As measured, YAs (Fm-3m) has a volume of 24.21 Å³/atom (diffraction). At the AM05 level, NaCl-type yttrium monoarsenide shows a volume of 24 Å³/atom. At the PET-OMat-S (machine-learned potential) level, trigonal Sr3SiSe in P3m1 shows a volume of 36 Å³/atom. According to SevenNet-0 (machine-learned potential), tetragonal Bi3In5 in I4/mcm (ε_[110] = -1.5%, uniaxial) has a volume of 30 Å³/atom. According to PET-MAD-S 1.6 (machine-learned potential), monoclinic AlGa2YN4 in Cm has a volume of 13 Å³/atom. At the rigid-ion Morse (force field) level, cubic ordered Ba0.5Ca0.5SnO3 in Fm-3m shows a bulk modulus of 156 GPa. According to mBJ, Al2GeSiO7 in Cm (remark: doubtful) has a hole mass (harmonic mean over directions) of 2.422 m_e. According to r2SCAN, tetragonal AlCoIrTi in P4mm has a volume of 13 Å³/atom. According to PBEsol, orthorhombic Ag3LaBa2O7 in Pmmm has an energy of formation of -1.6 eV/atom. According to PW91, trigonal Mo2Hf4CN5 in P-3m1 has a volume of 11 Å³/atom. Measurements on unstrained Ru2GdGe2 (I4/mmm) find a saturation moment per atom of 1.4 μB (in a saturating field, 2 K, vibrating-sample magnetometry). At the LDA+SOC level, tetragonal Ru2GdGe2 in I4/mmm (biaxially strained by +1% in the (001) plane) shows a net moment of 1.4 μB/atom. At the PBE level, KSbCuO3 in Imm2 shows a volume of 15 Å³/atom. In the lab, Nd2CuO4 (I4/mmm) shows a volume of 13.45 Å³/atom (20 K, diffraction). According to PBEsol, tetragonal Nd2CuO4 (neodymium copper oxide) in I4/mmm has a volume of 13 Å³/atom. In experiments on unstrained SnSSe (CdI2 type (C6), P-3m1), a = 3.716 Å. According to PBE+D3(BJ), trigonal SnSSe in P-3m1 (biaxially strained by -2.4% in the (0001) plane) has a lattice constant a of 3.665 Å, a lattice constant c of 12.07 Å, a density of 5.433 g/cm³, a mean distance to the nearest neighbour of 2.617 Å, a shortest distance from Se to its first shell of neighbours of 2.680 Å and a longest distance from Se to its first shell of neighbours of 2.680 Å. According to PBE, Sr2F3Cl in R3m (at 2 GPa) has a volume of 20 Å³/atom. At the GW (G₀W₀@PBE) level, cubic ordered KTa0.5Nb0.5O3 in Fm-3m shows a computed smallest direct gap of 2.637 eV. At the LDA level, tetragonal ordered Zr0.5Ti0.5Ge in P4/mmm (remark: without LO-TO splitting) shows a top optical phonon of 288 cm-1. According to MACE-MPA-0 (machine-learned potential), trigonal CuMgO2 in P3m1 has a shear modulus (Hill average) of 28.77 GPa, a Young's modulus (Hill average) of 80.12 GPa, an elastic constant C11 of 180.5 GPa, an elastic constant C12 of 121.2 GPa, an elastic constant C13 of 95.03 GPa and an elastic constant C33 of 148.6 GPa. According to MACE-MPA-0 (machine-learned potential), trigonal GaY2LaO6 in P3m1 (remark: without LO-TO splitting) has a top optical phonon of 560 cm-1. At the PBE level, Pb2GeS3 in P3m1 (remark: doubtful: the gap is so narrow that the bands may be inverted) shows a mean electron mass of 0.15 m_e. At the PET-OMat-S (machine-learned potential) level, orthorhombic ordered In0.5Ga0.5As0.375Sb0.625 in Pmm2 (remark: without LO-TO splitting) shows a top optical phonon of 219 cm-1. At the PBEsol level, tetragonal AlCoAg in I4mm shows a lattice constant a of 2.884 Å, a lattice constant c of 9.664 Å, a density of 8.007 g/cm³, a mean distance to the nearest neighbour of 2.487 Å, a shortest distance from Co to its first shell of neighbours of 2.378 Å and a longest distance from Co to its first shell of neighbours of 2.378 Å. According to r²SCAN+D3(BJ), trigonal VGe2Sb in P3m1 (under an applied pressure of 2 GPa) has a change in volume of -3.543 %. According to SevenNet-0+D3(BJ) (machine-learned potential), trigonal InScYN3 in P3m1 has a bulk modulus of 159 GPa. According to PBE, hexagonal SrNaP in P-62m (biaxially strained by -1% in the (0001) plane) has a lowest optical phonon at the zone centre (negative if imaginary) of 87.68 cm⁻¹.